* monoclinic Hf2Fe7 (C2/m): PET-OMat-S (machine-learned potential) isotropic shear modulus μ (Hill approximation) 54.94 GPa, isotropic Young's modulus in the Voigt–Reuss–Hill (VRH) scheme 146.5 GPa, ν_VRH 0.334, longitudinal sound speed in the polycrystalline material 4.597 km s⁻¹, transverse acoustic velocity vT in polycrystalline form 2.297 km s⁻¹, θD from elastic constants 324.2 K
* TaNb2W4Cu (R-3m): MACE-MPA-0 (machine-learned potential) isotropic shear modulus μ (Hill approximation) 69.91 GPa, isotropic Young's modulus in the Voigt–Reuss–Hill (VRH) scheme 192.3 GPa, elastic stiffness constant C11 356.0 GPa, elastic stiffness constant C12 213.5 GPa, elastic stiffness constant C13 197.6 GPa, elastic stiffness constant C33 384.3 GPa
* Pd6SiSb (P4/mmm): MACE-MPA-0 (machine-learned potential) isotropic shear modulus μ (Hill approximation) 45.84 GPa, isotropic Young's modulus in the Voigt–Reuss–Hill (VRH) scheme 125.3 GPa, elastic stiffness constant C11 194.9 GPa, elastic stiffness constant C12 143.4 GPa, elastic stiffness constant C13 129.2 GPa, elastic stiffness constant C33 215.5 GPa
* SnO2 (I-42d): r2SCAN isotropic shear modulus μ (Hill approximation) 5.84 GPa, isotropic Young's modulus in the Voigt–Reuss–Hill (VRH) scheme 15.28 GPa, elastic stiffness constant C11 33.81 GPa, elastic stiffness constant C12 0.83 GPa, elastic stiffness constant C13 10.53 GPa; vs expt.: SnO2 (P42/mnm): shear modulus = 101 GPa (single crystal, Voigt-Reuss-Hill average of ultrasonic elastic constants), Young's modulus = 263 GPa (298 K)
* hexagonal Nb4B2TiSe (P-6m2): MACE-MPA-0 (machine-learned potential) isotropic shear modulus μ (Hill approximation) 45.95 GPa, isotropic Young's modulus in the Voigt–Reuss–Hill (VRH) scheme 124.9 GPa, elastic stiffness constant C11 211.2 GPa, elastic stiffness constant C12 123.7 GPa, elastic stiffness constant C13 108.1 GPa, elastic stiffness constant C33 232.2 GPa
* orthorhombic Cd2HgO3 (Imm2): GAM isotropic shear modulus μ (Hill approximation) 18.89 GPa, isotropic Young's modulus in the Voigt–Reuss–Hill (VRH) scheme 52.51 GPa, ν_VRH 0.390, longitudinal sound speed in the polycrystalline material 3.821 km s⁻¹, transverse acoustic velocity vT in polycrystalline form 1.621 km s⁻¹, θD from elastic constants 207.3 K
* Cd3Bi2S2Cl8 (C2/m): SevenNet-l3i5+D3(BJ) (machine-learned potential) isotropic shear modulus μ (Hill approximation) 10.44 GPa, isotropic Young's modulus in the Voigt–Reuss–Hill (VRH) scheme 28.22 GPa, ν_VRH 0.351, longitudinal sound speed in the polycrystalline material 3.130 km s⁻¹, transverse acoustic velocity vT in polycrystalline form 1.498 km s⁻¹, θD from elastic constants 168.8 K
* monoclinic Pd4Au5 (C2/m): EAM (force field) isotropic shear modulus μ (Hill approximation) 35.35 GPa, isotropic Young's modulus in the Voigt–Reuss–Hill (VRH) scheme 99.36 GPa, ν_VRH 0.405, longitudinal sound speed in the polycrystalline material 3.689 km s⁻¹, transverse acoustic velocity vT in polycrystalline form 1.472 km s⁻¹, θD from elastic constants 197.2 K
* CoPtNi2 (I-4m2): PET-OMat-S (machine-learned potential) isotropic shear modulus μ (Hill approximation) 92.97 GPa, isotropic Young's modulus in the Voigt–Reuss–Hill (VRH) scheme 238.2 GPa, elastic stiffness constant C11 256.3 GPa, elastic stiffness constant C12 142.9 GPa, elastic stiffness constant C13 140.3 GPa, elastic stiffness constant C33 270.8 GPa
* orthorhombic BaMgInGa2 (F222): PET-OMat-S (machine-learned potential) isotropic shear modulus μ (Hill approximation) 28.71 GPa, isotropic Young's modulus in the Voigt–Reuss–Hill (VRH) scheme 69.08 GPa, ν_VRH 0.203, longitudinal sound speed in the polycrystalline material 3.824 km s⁻¹, transverse acoustic velocity vT in polycrystalline form 2.334 km s⁻¹, θD from elastic constants 258.3 K
* monoclinic LuIn2BiTe4 (P2/m): r2SCAN isotropic shear modulus μ (Hill approximation) 19.90 GPa, isotropic Young's modulus in the Voigt–Reuss–Hill (VRH) scheme 49.48 GPa, ν_VRH 0.243, longitudinal sound speed in the polycrystalline material 2.914 km s⁻¹, transverse acoustic velocity vT in polycrystalline form 1.697 km s⁻¹, θD from elastic constants 173.4 K
* cubic Hf4O (Pm-3m): MACE-MPA-0 (machine-learned potential) isotropic shear modulus μ (Hill approximation) 54.46 GPa, isotropic Young's modulus in the Voigt–Reuss–Hill (VRH) scheme 144.8 GPa, elastic stiffness constant C11 182.2 GPa, elastic stiffness constant C12 121.4 GPa, elastic stiffness constant C44 80.44 GPa, ν_VRH 0.330
* Fe6InGe (P4/mmm): MACE-MPA-0 (machine-learned potential) isotropic shear modulus μ (Hill approximation) 54.43 GPa, isotropic Young's modulus in the Voigt–Reuss–Hill (VRH) scheme 146.4 GPa, elastic stiffness constant C11 199.9 GPa, elastic stiffness constant C12 127.4 GPa, elastic stiffness constant C13 146.7 GPa, elastic stiffness constant C33 170.7 GPa
* cubic CoFe2Si (Fm-3m): MACE-MPA-0 (machine-learned potential) isotropic shear modulus μ (Hill approximation) 58.49 GPa, isotropic Young's modulus in the Voigt–Reuss–Hill (VRH) scheme 159.0 GPa, elastic stiffness constant C11 210.4 GPa, elastic stiffness constant C12 178.0 GPa, elastic stiffness constant C44 127.4 GPa, ν_VRH 0.360
* tetragonal CoPt2Ni9 (P4/mmm): EAM (force field) isotropic shear modulus μ (Hill approximation) 73.04 GPa, isotropic Young's modulus in the Voigt–Reuss–Hill (VRH) scheme 195.3 GPa, elastic stiffness constant C11 255.9 GPa, elastic stiffness constant C12 173.2 GPa, elastic stiffness constant C13 172.6 GPa, elastic stiffness constant C33 248.0 GPa
* tetragonal Zn5CrNi2O8 (P4/mmm): SevenNet-0 (machine-learned potential) isotropic shear modulus μ (Hill approximation) 43.80 GPa, isotropic Young's modulus in the Voigt–Reuss–Hill (VRH) scheme 120.7 GPa, elastic stiffness constant C11 247.0 GPa, elastic stiffness constant C12 174.0 GPa, elastic stiffness constant C13 131.2 GPa, elastic stiffness constant C33 170.0 GPa
* tetragonal Mn2AgSnSe4 (I-42m): MACE-MPA-0 (machine-learned potential) isotropic shear modulus μ (Hill approximation) 6.66 GPa, isotropic Young's modulus in the Voigt–Reuss–Hill (VRH) scheme 18.92 GPa, ν_VRH 0.420, longitudinal sound speed in the polycrystalline material 3.154 km s⁻¹, transverse acoustic velocity vT in polycrystalline form 1.172 km s⁻¹, θD from elastic constants 130.6 K
* tetragonal ScPd5In2 (I4/mmm): PET-OMat-S (machine-learned potential) isotropic shear modulus μ (Hill approximation) 45.25 GPa, isotropic Young's modulus in the Voigt–Reuss–Hill (VRH) scheme 121.3 GPa, elastic stiffness constant C11 173.5 GPa, elastic stiffness constant C12 86.41 GPa, elastic stiffness constant C13 115.8 GPa, elastic stiffness constant C33 158.5 GPa
* Mo4GeC2As (P-6m2): MACE-MPA-0 (machine-learned potential) isotropic shear modulus μ (Hill approximation) 96.22 GPa, isotropic Young's modulus in the Voigt–Reuss–Hill (VRH) scheme 254.1 GPa, elastic stiffness constant C11 354.7 GPa, elastic stiffness constant C12 159.8 GPa, elastic stiffness constant C13 187.2 GPa, elastic stiffness constant C33 341.7 GPa
* Co2Pd2Ni3 (Cm): EAM (force field) isotropic shear modulus μ (Hill approximation) 53.74 GPa, isotropic Young's modulus in the Voigt–Reuss–Hill (VRH) scheme 144.9 GPa, ν_VRH 0.348, longitudinal sound speed in the polycrystalline material 4.857 km s⁻¹, transverse acoustic velocity vT in polycrystalline form 2.343 km s⁻¹, θD from elastic constants 339.9 K
* monoclinic Ag2CaBr4 (C2/m): r2SCAN isotropic shear modulus μ (Hill approximation) 6.66 GPa, isotropic Young's modulus in the Voigt–Reuss–Hill (VRH) scheme 18.18 GPa, ν_VRH 0.365, longitudinal sound speed in the polycrystalline material 2.628 km s⁻¹, transverse acoustic velocity vT in polycrystalline form 1.212 km s⁻¹
* Nb2WCo5Ni4 (Pmm2): SevenNet-l3i5 (machine-learned potential) isotropic shear modulus μ (Hill approximation) 68.61 GPa, isotropic Young's modulus in the Voigt–Reuss–Hill (VRH) scheme 186.9 GPa, ν_VRH 0.362, longitudinal sound speed in the polycrystalline material 5.570 km s⁻¹, transverse acoustic velocity vT in polycrystalline form 2.590 km s⁻¹, θD from elastic constants 377.6 K
* trigonal CoCu (P-3m1): PET-OMat-S (machine-learned potential) isotropic shear modulus μ (Hill approximation) 68.42 GPa, isotropic Young's modulus in the Voigt–Reuss–Hill (VRH) scheme 180.3 GPa, elastic stiffness constant C11 291.1 GPa, elastic stiffness constant C12 120.9 GPa, elastic stiffness constant C13 91.63 GPa, elastic stiffness constant C33 294.1 GPa
* trigonal Hf4Si2CP (P-3m1): SevenNet-0 (machine-learned potential) isotropic shear modulus μ (Hill approximation) 68.18 GPa, isotropic Young's modulus in the Voigt–Reuss–Hill (VRH) scheme 179.3 GPa, elastic stiffness constant C11 229.1 GPa, elastic stiffness constant C12 127.4 GPa, elastic stiffness constant C13 129.1 GPa, elastic stiffness constant C33 222.5 GPa